First-principles data

Pt₆PbSi₂ [P6̄2m, No. 189] / optB88-vdW / D(E) averaged from about 0.2 eV below to about 0.2 eV above EF 0.215 states/eV per atom
Ru₂CoNiPt₄ [R3̄m, No. 166] / PBEsol / D(E) averaged from about 0.2 eV below to about 0.2 eV above EF 1.456 states/eV per atom / degree of spin polarisation around EF -18.52 % / largest on-site spin moment 1.716 μ_B
Fe2Ni2O [Cmmm] / PBE / D(E) averaged from about 0.2 eV below to about 0.2 eV above EF 0.676 states/eV per atom / degree of spin polarisation around EF -57.39 % / largest on-site spin moment 2.939 μ_B
HfMoC₂ [R3̄m, No. 166] / LDA / D(E) averaged from about 0.2 eV below to about 0.2 eV above EF 0.327 states/eV per atom / average Fermi velocity 4.966 10⁵ m/s
GeMoTe₃, nanosheet / PBE (remark: not the ground state; doubtful: a missing or small moment may come from starting with too little spin, or none) / D(E) averaged from about 0.2 eV below to about 0.2 eV above EF 1.131 states/eV per atom / degree of spin polarisation around EF 13.09 % / largest on-site spin moment 0.085 μ_B
VMn₂Sn [Fm3̄m, No. 225] / PBE / D(E) averaged from about 0.2 eV below to about 0.2 eV above EF 0.614 states/eV per atom / average Fermi velocity 2.296 10⁵ m/s / degree of spin polarisation around EF -85.83 % / largest on-site spin moment 0.760 μ_B
RuRe4 [I4/mmm], at 3 GPa / r²SCAN / D(E) averaged from about 0.2 eV below to about 0.2 eV above EF 0.887 states/eV per atom
Ag2CuAl [P-6m2], at 4 GPa / SCAN / D(E) averaged from about 0.2 eV below to about 0.2 eV above EF 0.201 states/eV per atom
Na [Im-3m] / WC / D(E) averaged from about 0.2 eV below to about 0.2 eV above EF 0.466 states/eV per atom / average Fermi velocity 10.61 10⁵ m/s / unscreened plasma energy averaged over polarisation directions 5.946 eV / ρ0λ averaged over transport directions 14.25 10⁻¹⁶ Ω m² [measured: plasma energy 5.71 eV (bcc, optical)]
CoBi₂Te₄, nanosheet / vdW-DF / D(E) averaged from about 0.2 eV below to about 0.2 eV above EF 0.393 states/eV per atom / degree of spin polarisation around EF 83.04 % / largest on-site spin moment 0.813 μ_B
WPF [P6̄m2, No. 187] / r²SCAN+rVV10 / D(E) averaged from about 0.2 eV below to about 0.2 eV above EF 0.854 states/eV per atom
AgLiMn2O4 [Pmm2] / PBE / D(E) averaged from about 0.2 eV below to about 0.2 eV above EF 0.347 states/eV per atom / degree of spin polarisation around EF 73.39 % / largest on-site spin moment 3.808 μ_B
AgCuSn [I4/mmm], +2% uniaxial strain along [110], other dimensions held / PBE / D(E) averaged from about 0.2 eV below to about 0.2 eV above EF 0.346 states/eV per atom / E_strained − E_unstrained 2.206 meV atom⁻¹ / uniaxial stress (tension positive) 1.645 GPa
CaCu5-type LaCo₅, +2% biaxial strain in (0001), no Poisson relaxation / PBEsol / D(E) averaged from about 0.2 eV below to about 0.2 eV above EF 1.633 states/eV per atom / degree of spin polarisation around EF -81.30 % / largest on-site spin moment 1.591 μ_B / half-trace of the in-plane stress tensor (compression negative) 5.590 GPa [measured: unstrained LaCo5 (P6/mmm): ordered moment 1.76 μB (for Co, 293 K, time-of-flight neutron powder diffraction)]
Pd2AgAu [Fm-3m] / PBEsol (remark: doubtful) / D(E) averaged from about 0.2 eV below to about 0.2 eV above EF 0.555 states/eV per atom / average Fermi velocity 3.524 10⁵ m/s
PtSi [P63/mmc] / PBEsol / D(E) averaged from about 0.2 eV below to about 0.2 eV above EF 0.369 states/eV per atom / average Fermi velocity 8.590 10⁵ m/s